Simulation summary

La2AgBi [P4/mmm], neutral Ag-on-Bi antisite, 32-atom cell, from the pure elements by HSE (remark: doubtful: it includes the strain energy of another functional's geometry) → formation enthalpy 1.9 eV
Ca3CdO5Sr [Cm] by HSE (remark: doubtful: it includes the strain energy of another functional's geometry) → mixing enthalpy with respect to C2/m CdSr4O5 and C2/m CdCa4O5 14.56 meV/atom
Al4Ga4N7P [Cm], neutral native P interstitial, supercell of 32 atoms by GGA-PBEsol (remark: doubtful) → net spin magnetization integrated over the cell 0.500 μ_B, maximum spin magnetic moment on a single atom 0.072 μ_B
Br2Cl4Fr2Po [I4/mmm] by GGA-PBEsol → elastic-constant Debye temperature T_D 108.8 K
L12 Fe3Pd [Pm-3m] by EAM (force field) → mean atomic volume 13 Å³ per atom; vs lab value: volume 13.91 Å³/atom (diffraction)
(100) Co2Ga2Sr surface [I4/mmm], d_slab = 6.2 Å by r²SCAN → N(E) within ~0.2 eV of E_F 0.440 states/eV per atom, maximum spin magnetic moment on a single atom 1.670 μ_B
CaNNiP, (100)-cut slab, approximately 7 Å thick, indexed in the unit cell of the ordered structure by WC → work function φ 2.8 eV
AlGa4La5 [P4/mmm], neutral Ga on the Al site, supercell of 40 atoms by GGA-PBEsol → N(E) within ~0.4 eV of E_F 0.674 states/eV per atom